Simulation summary

ScTa2CoB4 (Immm, No. 71) | r²SCAN | bulk modulus: 218 GPa
TbAuZn (Pnma, No. 62) | GGA-PBE | bulk modulus: 85 GPa
WIrP (P-62m, No. 189), spin-paired calculation | r²SCAN | bulk modulus: 278 GPa
YCuSe2 (P3m1) | r²SCAN | bulk modulus: 68 GPa
Rb2MgBr4 (I4/mmm, No. 139) | r²SCAN+rVV10 | bulk modulus: 21 GPa
Ni3Ga4 (P4/mmm, No. 123) | r²SCAN | bulk modulus: 150 GPa
GdNiSi (Pnma, No. 62) | r²SCAN | bulk modulus: 108 GPa
Au7P10I (P-62m, No. 189) | r²SCAN | bulk modulus: 89 GPa
LaI2 (I4/mmm, No. 139) | r²SCAN+rVV10 | bulk modulus: 26 GPa
CsAgZrTe3 (Cmcm, No. 63) | r²SCAN+rVV10 | bulk modulus: 29 GPa
V2FeBe3 (P63/mmc, No. 194) | r²SCAN | bulk modulus: 144 GPa
CsBiO2 (C2/c, No. 15) | r²SCAN+rVV10 | bulk modulus: 27 GPa
La2PtAs (I41/amd, No. 141) | r²SCAN | bulk modulus: 73 GPa
BaLa2O4 (Fd-3m, No. 227) | r²SCAN | bulk modulus: 93 GPa
Cu3Au-type HfIr3 | r²SCAN | bulk modulus: 301 GPa; vs expt.: bulk modulus = 279 GPa (powder, high-pressure X-ray diffraction)
NiIn2Sn (P4/nmm, No. 129), spin-paired calculation | r²SCAN | bulk modulus: 70 GPa
AuIn5Bi (I4mm, No. 107) | r²SCAN | bulk modulus: 37 GPa
Ti4Nb3Ga (P4/mmm, No. 123) | GGA-PBE | bulk modulus: 132 GPa
In2Po2Se (Cc, No. 9) | r²SCAN+rVV10 | bulk modulus: 24 GPa
AlSbO4 (P-421m, No. 113) | r²SCAN | bulk modulus: 221 GPa
Rb2Tl8S5 (I422) | r²SCAN+rVV10 | bulk modulus: 22 GPa
CsSbO2 (C2/c, No. 15) | r²SCAN+rVV10 | bulk modulus: 28 GPa
Lu2Ni8Be9 (R-3m, No. 166) | r²SCAN | bulk modulus: 151 GPa
TlBiSe2 (R-3m) | r²SCAN+rVV10 | bulk modulus: 43 GPa; vs expt.: bulk modulus = 35.1 GPa (powder, equation of state under pressure)